Calculated properties

We ran r²SCAN on CaPdIn4 (space group Cmcm) and found that its formation energy from the elements is -0.53 eV/atom.

We ran WC on LaAu3As2 (space group C2/m) and found that its density of states within about 0.4 eV of the Fermi energy is 0.203 states/eV per atom.

We ran MACE-MPA-0 (machine-learned potential) on Zr3Ru2Pt (space group P4/mmm) and found that its B0 is 176 GPa.

When PdNiInSn (space group P4mm) (-3.6% strain applied along the [001] axis) is calculated with HSE, the density of states within about 0.2 eV of the Fermi energy is 0.255 states/eV per atom and the mean Fermi velocity ⟨vF⟩ is 9.545 10⁵ m/s.

We ran GGA-PBEsol on Ta4Mo3 (space group I4/mmm) and found that its B0 is 240 GPa.

We ran PET-OMAD-S (machine-learned potential) on YSc3In2N6 (space group Amm2) (ε_biax = -1.2% in the (001) plane) and found that its strain-induced change in total energy is 3.841 meV atom⁻¹ and its mean biaxial stress (tension positive) is -4.288 GPa.

We ran HSE on BaFeNiP2O8 (space group R3) and found that its magnetic moment is 0.46 μ_B/atom.

When gamma-ZrH (space group P42/mmc) is calculated with rSCAN, the volume per atom is 13.1 Å^3/atom. In experiments on it, the volume is 13.01 Å³/atom (diffraction).

We ran HSE06+D3 on Kr (space group Fm-3m) (at 4.5 GPa) and found that its length of lattice vector a is 5.077 Å, its ρ is 4.254 g/cc, its avg. NN distance rNN is 3.590 Å, its min. Kr–1NN distance is 3.590 Å, its maximum first-shell Kr–neighbour separation r_max is 3.590 Å and its ΔV/V0 is -40.03 %. Experimentally, Kr (fcc, Fm-3m) at ambient pressure has a = 5.721 Å (58 K) and a density of 2.826 g/cm³ (solid).

When NbNi (space group P4/mmm) is calculated with MACE-MPA-0 (machine-learned potential) (remark: without LO-TO splitting), the top zone-centre optical mode is 183 cm-1.

When L12 CrPd3 (space group Pm-3m) (ε_biax = +0.8% in the (001) plane) is calculated with HSE, the theoretical band gap is 0.00 eV.

We ran rev-vdW-DF2 on CrAs2Se6 (space group R3) (ε_biax = +2.4% in the (0001) plane) and found that its theoretical band gap is 0.00 eV.